We ran DFT-r2SCAN on Na5C3N6 (Im-3m, No. 229) (remark: doubtful: the average over energy may be far from the value at the Fermi level itself, and can even change the other way) and found that its density of states within about 0.4 eV of the Fermi energy is 0.360 states/eV per atom.
We ran DFT-PBE on a sheet of Ga6TeSe2S3 (remark: doubtful) and found that its VBM depth below vacuum is 5.68 eV.
When MgCdS2 (magnesium cadmium sulfide) (P3m1, No. 156) is calculated with DFT-PBEsol, the calculated E_gap is 2.00 eV.
When rock salt NaI is calculated with SevenNet-0+D3(BJ) (machine-learned potential), the atomic volume is 31.7 A^3/atom. As measured, NaI (Fm-3m) has a volume of 33.90 Å³/atom (diffraction).
When a 2D sheet of Zr2Hf2Se3S5 is calculated with DFT-PBE, the mean nearest-neighbor separation is 2.588 angstrom, the vertical distance between the top and bottom atoms is 3.258 angstrom, the lattice constant a is 7.420 angstrom, the unit-cell parameter b is 12.84 angstrom, the mean Se–neighbor distance (3 nearest neighbors) is 2.694 angstrom and the mean S–neighbor distance (3 nearest neighbors) is 2.566 angstrom.
When a tin-for-antimony substitution in Ca4Sb2Se (P-6m2, No. 187) (25% Sn) is calculated with DFT-PBEsol, the lattice constant a is 5.011 angstrom, the unit-cell parameter c is 10.95 angstrom, the mean distance between the dopant and its 3 nearest neighbours is 3.067 angstrom and the relative change in mean atomic volume is 0.151 %.
We ran HSE06@PBE on PbCl2-type SrF2 (010) (3.8 Å film) and found that its VBM depth below vacuum is 10.17 eV. Experiment gives SrF2 (Fm-3m) an ionisation energy of 10.96 eV (printed as work function, Fermi energy plus half the gap).
We ran PET-OMAD-S (machine-learned potential) on a neutral tungsten vacancy defect (next to 8 W) in intermetallic NbW4 (I4/mmm, No. 139) (25-atom cell, W-rich) and found that its ΔEf is 3.88 eV.
We ran MEAM (force field) on intermetallic CoCu (C2/m, No. 12) and found that its Hill-averaged shear modulus GH is 67.28 GPa and its E_Hill is 179.2 GPa.
We ran DFT-PBEsol on the (11-20) face of ScInN2 (scandium indium nitride) (R-3m, No. 166) (8.2 Å film) and found that its electron work function is 4.10 eV.
When SrInAl2Sb (strontium indium aluminum antimonide) (P3m1, No. 156) is calculated with PET-OMAD-S (machine-learned potential), the elastic constant C11 is 55.24 GPa, the elastic constant C12 is 35.26 GPa, the elastic constant C13 is 31.66 GPa, the elastic constant C33 is 55.34 GPa and the elastic constant C44 is -37.12 GPa.
When BaScO2I (Cmcm) is calculated with SevenNet-l3i5+D3(BJ) (machine-learned potential), the atomic volume is 24.1 A^3/atom.
We ran DFT-PBE on a neutral Nb vacancy in Ta2Nb2CuAgAl10 (I4/mmm) (32-atom cell) and found that its average outward displacement of the defect's nearest neighbors is 0.076 angstrom and its max. displacement of host atoms is 0.643 angstrom.
We ran DFT-r2SCAN on a neutral Mo vacancy in MoRu3 (P63/mmc) (24-atom cell, Mo-rich) and found that its ΔEf is 3.33 eV.
We ran HSE06@PBE on GeSiO4 (010) (Cc, No. 9) (4.4 Å film) and found that its E_vac − E_CBM is 3.66 eV.
When SbBr3 (R-3) is calculated with r²SCAN+D3(BJ), the calculated E_gap is 2.89 eV.
We ran DFT-PBEsol on neutral antisite iron on the zirconium sublattice in intermetallic Zr2Fe (I4/mcm, No. 140) (24-atom cell) and found that its average outward displacement of the defect's nearest neighbors is -0.076 angstrom and its max. displacement of host atoms is 0.227 angstrom.
We ran vdW-DF-cx on scheelite ZrGeO4 (001) (5.3 Å film) and found that its E_vac − E_CBM is 3.55 eV.
We ran DFT (LDA) on the (010) surface of In2AlAs3 (Imm2) (12.6 Å film) and found that its VBM depth below vacuum is 5.16 eV.
We ran PET-OMAD-S (machine-learned potential) on hcp Zn and found that its atomic volume is 14.2 A^3/atom. In the lab, it shows a volume of 15.21 Å³/atom (diffraction).
When a 2D sheet of SnS2 (tin sulfide) is calculated with revPBE+D3(BJ), the VBM depth below vacuum is 6.60 eV.
When LuSc2N3 (lutetium scandium nitride) (P-3m1, No. 164) is calculated with MACE-MPA-0 (machine-learned potential) (remark: without LO-TO splitting), the highest optical phonon frequency at Γ is 656 cm-1.
We ran DFT-PBE on a neutral S vacancy in ReSTe (I-4m2) (24-atom cell) and found that its average outward displacement of the defect's nearest neighbors is -0.026 angstrom and its max. displacement of host atoms is 0.061 angstrom.
When anatase-type ZrO2 (110) (5.7 Å film) is calculated with PW91 (remark: doubtful: it includes the strain energy of another functional's geometry), the surface energy per unit area is 1.31 J/m^2. As measured, ZrO2 (phase not stated) has a mean surface energy of 0.6 J/m².
When TiO2-II (Pbcn) is calculated with DFT-r2SCAN, the calculated E_gap is 3.01 eV. Experiment gives TiO2 (Pbcn) an optical gap of 3.18 eV (nanostructure, roughly, taken as an indirect gap, at an unstated temperature, by EELS and diffuse reflectance, on a nanocrystalline powder).
When a bismuth-for-tellurium substitution in In4TeSeS2 (P3m1, No. 156) (under -1.5% of biaxial strain in the (0001) plane (on the ordered crystal's own axes), 1 in 4) is calculated with r²SCAN+D4 (remark: doubtful: the moment doesn't fit the electron count, so bands are partly filled on this k-mesh), the M_tot per cell is 0.556 μB and the largest on-site spin moment is 0.142 μB.
We ran PBE+D3(BJ) on Ta substituting for Hf in HfTiS2Se2 (P-3m1) (1 in 4) and found that its lattice constant a is 3.501 angstrom, its unit-cell parameter c is 11.58 angstrom, its mean distance between the dopant and its 6 nearest neighbours is 2.592 angstrom and its relative change in mean atomic volume is -2.054 %.
When the (010) face of TiTaSi4 (titanium tantalum silicide) (Amm2, No. 38) (3.5 Å film) is calculated with DFT-PBEsol, the mean nearest-neighbor separation is 2.470 angstrom, the height difference between the highest and lowest nuclei in the film is 3.273 angstrom and the shortest interatomic contact is 2.369 angstrom.
When SiC (10-10) (P63/mmc, No. 194) (7.4 Å film) is calculated with DFT-PBEsol, the electron work function is 6.08 eV. Measurements on SiC (phase not stated) find a work function of 3.5 eV (apparent (Richardson) work function, thermionic emission).
When a boron-for-silicon substitution in Si4C3Ge (P-43m, No. 215) (1 in 32) is calculated with PET-MAD-S 1.6 (machine-learned potential), the ΔE_sub is 1.08 eV.
When Sr2Br3I (P-6m2, No. 187) is calculated with DFT-r2SCAN, the atomic volume is 49.2 A^3/atom.
We ran DFT-PBE on NbTaCP (11-20) (P-6m2, No. 187) (6.1 Å film) and found that its height difference between the highest and lowest nuclei in the film is 5.028 angstrom.